Formula, Symmetry, System, Theory, Volume [Å^3/atom], measured
TiSi3O8, P-4m2, -1% uniaxial strain along [001], rigid-ion Morse (force field), 18.4, -
Ba2ZrSnO6, "Fm-3m, #225", -, rigid-ion Morse (force field), 14.4, -
B2 ruthenium aluminide, -, -, PET-MAD-S 1.6 (machine-learned potential), 13.2, volume 13.39 Å³/atom (diffraction)
Mg2Ag3In3, "P-6m2, #187", -, PBE, 20.8, -
CdNSe3, C2/m, -, PBE+D3(BJ), 21.6, -
α-titanium, "P63/mmc, #194", -, PBEsol, 16.8, volume 17.64 Å³/atom (diffraction)
In3Au2AlSb6, C222, -, SevenNet-0 (machine-learned potential), 33.6, -
monoclinic sodium hexafluoroscandate, -, biaxially strained by -1% in the (001) plane, PBEsol, 13.0, unstrained Na3ScF6 (P21/c): volume 13.20 Å³/atom (diffraction)
FeMnB, "Ima2, #46", -, PET-OMat-S (machine-learned potential), 8.8, -
Li2FeNi3O8, "R-3m, #166", -, SevenNet-l3i5 (machine-learned potential), 9.9, -
ordered TiTa0.5Nb0.5Ru2, "P4/mmm, #123", under uniaxial strain of +1% in the [110] direction, r2SCAN, 15.2, -
orthorhombic perovskite barium titanate, -, under 5 GPa, PBEsol, 12.3, BaTiO3 (Amm2) at ambient pressure: volume 12.85 Å³/atom (diffraction)
Fe3Zn, "Pm-3m, #221", -, PET-OMat-S (machine-learned potential), 12.2, -
ordered PtNiGe0.5Si1.5, "Pm, #6", -, PET-OMat-S (machine-learned potential), 14.1, -
ordered Zr0.5Ti0.5N, "P-6m2, #187", -, MACE-MPA-0 (machine-learned potential), 11.1, -
YAl3O6, Pm, -, MACE-MPA-0 (machine-learned potential), 11.3, -
InGa2N3, P3m1, -1% biaxial strain in the (0001) plane, PBEsol, 12.5, -
Ge5Si9, "C2, #5", -, GFN1-xTB (tight binding), 22.8, -
GeZn2O3, "Cm, #8", -, RPBE, 13.7, -
beta-quartz germanium dioxide, -, -, r2SCAN, 16.4, GeO2 (P42/mnm): volume 9.20 Å³/atom (diffraction)
vacancy-ordered double perovskite Rb2SeBr6, "Fm-3m, #225", -, PBEsol, 31.9, -
PtCuSn2, "P-3m1, #164", biaxially strained by +2% in the (0001) plane, WC, 20.0, -
SnSSe, "P3m1, #156", biaxially strained by +2.4% in the (0001) plane, r2SCAN+D3(BJ), 25.2, -
Sc2GaAlO6, P-6m2, -, SevenNet-l3i5 (machine-learned potential), 11.0, -